Simulation summary

SrCa₃Bi₆ intermetallic in No. 5 / PBEsol / density of states within about 0.4 eV of the Fermi level 0.422 states/eV per atom / shear modulus (Hill average) 16.11 GPa / Young's modulus (Hill average) 42.68 GPa / highest zone-centre vibration of the computed cell 172.7 cm⁻¹ / energy of mixing from Ca2Bi3 and Sr2Bi3 in the Immm structure 3.557 meV/atom / Poisson's ratio (Hill average) 0.325
BGe₂Mo₆ in No. 162 / MS-PBEl / volume 16 Å³ per atom
sodium barium mercury antimonide (NaBaHgSb) in No. 216, keeping the NaCaHgSb lattice / HSE06 / calculated smallest direct gap 1.120 eV
iron monoboride (FeB) in No. 63 / BEEF-vdW / volume 8 Å³ per atom; vs experiment: FeB (Pnma): volume 8.23 Å³/atom (300 K, diffraction)